First-principles data

Task: estimate the r2SCAN result for cubic ordered In₁.₅Al₀.₅O₃(111) surface (space group Ia3̄).
Answer: semilocal ionisation energy 6.73 eV and semilocal electron affinity 4.54 eV

Q: What does r²SCAN+rVV10 give for tetragonal As1 Cu1 Ga2 Se2(100) surface (space group I4̄m2)?
A: The semilocal ionisation energy is 4.78 eV and the semilocal electron affinity is 4.47 eV.

Task: estimate the r²SCAN+rVV10 result for orthorhombic Au2 Ge1 Se4 Sr1(011) surface (space group C222₁).
Answer: semilocal ionisation energy 5.19 eV and semilocal electron affinity 4.52 eV

Task: estimate the r²SCAN+rVV10 result for calcite-type GaBO₃(101̄4) surface (space group R3̄c) (atoms: as cut).
Answer: semilocal ionisation energy 7.93 eV and semilocal electron affinity 2.88 eV

Task: estimate the r²SCAN+rVV10 result for orthorhombic Bi1 Sc1 Se3(001) surface (space group Pnma).
Answer: semilocal ionisation energy 5.75 eV and semilocal electron affinity 4.41 eV

Q: What does r²SCAN+rVV10 give for cubic Ac1 H3(111) surface (space group Fm3̄m) (against: InP)?
A: The semilocal ionisation energy is 3.19 eV and the semilocal electron affinity is 2.15 eV.

Task: estimate the r²SCAN+rVV10 result for Ga1 N1(101̄0) surface (atoms: as cut, against: CdTe).
Answer: semilocal ionisation energy 5.86 eV and semilocal electron affinity 3.54 eV
Experimentally, it has an electron affinity of 4.06 eV ((10-10) face, scanning tunnelling spectroscopy in vacuum). Experimentally, Ga1 N1 (P63mc) has an ionisation energy of 7.5 eV (p-type; sum of electron affinity and band gap).

Task: estimate the r²SCAN+rVV10 result for tetragonal ordered Hg₀.₂Cd₀.₈S(312) surface (space group I4̄).
Answer: semilocal ionisation energy 6.09 eV and semilocal electron affinity 4.91 eV

Task: estimate the r²SCAN+rVV10 result for the (001) surface of SiAs4Se8 (space group C2) (against: water).
Answer: semilocal ionisation energy 5.50 eV and semilocal electron affinity 4.31 eV

Task: estimate the r²SCAN+rVV10 result for ilmenite-type ZnSnO₃(0001) surface (space group R3̄).
Answer: semilocal ionisation energy 7.04 eV and semilocal electron affinity 4.84 eV

Task: estimate the r²SCAN+rVV10 result for orthorhombic Cd1 S1 Se4 Zn4(100) surface (space group Imm2).
Answer: semilocal ionisation energy 6.01 eV and semilocal electron affinity 4.26 eV

Task: estimate the r²SCAN+rVV10 result for orthorhombic Ag1 C2 La1 O6(110) surface (space group Pmc2₁).
Answer: semilocal ionisation energy 4.03 eV and semilocal electron affinity 1.18 eV

Task: estimate the r2SCAN result for the (010) surface of LiGaSe2 (space group Pna21) (atoms: as cut, against: ZnSe).
Answer: semilocal ionisation energy 5.80 eV and semilocal electron affinity 3.07 eV

Q: What does r²SCAN+rVV10 give for the (010) surface of AgCd2GaS4 (space group Pmn21) (atoms: as cut)?
A: The semilocal ionisation energy is 5.19 eV and the semilocal electron affinity is 3.55 eV.

Task: estimate the r²SCAN+rVV10 result for spinel ZnSc₂Se₄(100) surface (atoms: as cut).
Answer: semilocal ionisation energy 4.80 eV and semilocal electron affinity 4.33 eV

Task: estimate the r2SCAN result for alpha-CuInSe₂(110) surface.
Answer: semilocal ionisation energy 5.01 eV and semilocal electron affinity 4.85 eV
Experiment gives CuInSe2 (chalcopyrite, I-42d) an electron affinity of 4.6 eV (p-type). Experiment gives CuInSe2 (I-42d) an ionisation energy of 5.65 eV (single crystal, (011) face, photoelectron spectroscopy).

Q: What does r²SCAN+rVV10 give for monoclinic O5 Pb2 U1(011) surface (space group P2₁/c)?
A: The semilocal ionisation energy is 5.55 eV and the semilocal electron affinity is 3.79 eV.

Task: estimate the r²SCAN+rVV10 result for cubic SrTiO₃(110) surface.
Answer: semilocal ionisation energy 6.44 eV and semilocal electron affinity 4.17 eV
Experiment gives SrTiO3 (cubic perovskite, Pm-3m) an ionisation energy of 7.5 eV ((001) face, photoelectron spectroscopy). Experiment gives SrTiO3 (perovskite, Pm-3m) an electron affinity of 4.1 eV.

Task: estimate the r²SCAN+rVV10 result for orthorhombic Be2 Mg1 Se3(100) surface (space group Cmc2₁) (against: water).
Answer: semilocal ionisation energy 6.49 eV and semilocal electron affinity 2.53 eV

Q: What does r2SCAN give for rhombohedral As2 S1 Te2(0001) surface (space group R3̄m) (against: water)?
A: The semilocal ionisation energy is 4.92 eV and the semilocal electron affinity is 4.11 eV.

Task: estimate the r²SCAN+rVV10 result for orthorhombic ordered Cd₀.₂Zn₀.₈O(310) surface (space group Cmc2₁).
Answer: semilocal ionisation energy 6.00 eV and semilocal electron affinity 5.15 eV

Q: What does r²SCAN+rVV10 give for tetragonal Ba1 O12 Sr3 Ti4(100) surface (space group P4/mmm) (remark: from the mean of two faces 3.1 eV apart; the crystal distorts in a learned potential)?
A: The semilocal ionisation energy is 5.17 eV and the semilocal electron affinity is 2.93 eV.

Q: What does r²SCAN+rVV10 give for rhombohedral Al₄C₃(112̄0) surface?
A: The semilocal ionisation energy is 4.74 eV and the semilocal electron affinity is 3.06 eV.

Task: estimate the r²SCAN+rVV10 result for cubic Ru1 Se2(100) surface (space group Pa3̄).
Answer: semilocal ionisation energy 5.41 eV and semilocal electron affinity 4.94 eV

Q: What does r²SCAN+rVV10 give for triclinic Ag1 Cd3 Ga1 S5(021) surface (space group P1) (atoms: as cut)?
A: The semilocal ionisation energy is 5.43 eV and the semilocal electron affinity is 3.98 eV.

Q: What does r2SCAN give for orthorhombic Al2 Ge1 Mg1 N4(010) surface (space group Pmn2₁) (atoms: as cut)?
A: The semilocal ionisation energy is 6.14 eV and the semilocal electron affinity is 2.03 eV.

Q: What does r²SCAN+rVV10 give for the (001) surface of RbAlSi3O8 (space group P-1)?
A: The semilocal ionisation energy is 7.12 eV and the semilocal electron affinity is 1.55 eV.

Task: estimate the r²SCAN+rVV10 result for ilmenite-type ZnTiO₃(112̄0) surface (space group R3̄).
Answer: semilocal ionisation energy 7.63 eV and semilocal electron affinity 4.16 eV

Task: estimate the r²SCAN+rVV10 result for tetragonal Ag1 Ga3 P2 Te2(114) surface (space group P4̄m2).
Answer: semilocal ionisation energy 4.73 eV and semilocal electron affinity 4.25 eV

Q: What does r²SCAN+U+rVV10 give for the (001) surface of ZnMnGeO4 (space group P4322)?
A: The semilocal ionisation energy is 4.87 eV and the semilocal electron affinity is 3.61 eV.

Q: What does r²SCAN+rVV10 give for monoclinic Be1 N4 Si2 Zn1(010) surface (space group Pc) (against: InP)?
A: The semilocal ionisation energy is 6.65 eV and the semilocal electron affinity is 1.72 eV.

Q: What does r²SCAN+rVV10 give for trigonal Bi2 Sr2 Te5(0001) surface (space group P3̄m1) (against: Si)?
A: The semilocal ionisation energy is 5.27 eV and the semilocal electron affinity is 4.47 eV.